Computed values

At the HSE06 level, HfRh (Pm-3m) shows a lattice constant a of 3.256 Å. As measured, it has a = 3.227 Å (experimental value quoted from Pearson's Handbook).
At the PBE0 level, bixbyite In2O3 (Ia-3) shows an elastic constant C33 of 262 GPa, an elastic constant C44 of 67.2 GPa and an elastic constant C66 of 67.2 GPa.
According to HSE06, corrected for spin-orbit coupling, CdMoTeO$_{6}$ (P$\bar{4}$2$_{1}$m, No. 113) has a calculated band gap of 4.50 eV. In experiments on CdMoTeO6 (P-421m), the band gap is 3.59 eV (tetragonal).
At the PBE level, Fe2Ge3 (P-4c2) shows an energy of formation of -0.12 eV per atom.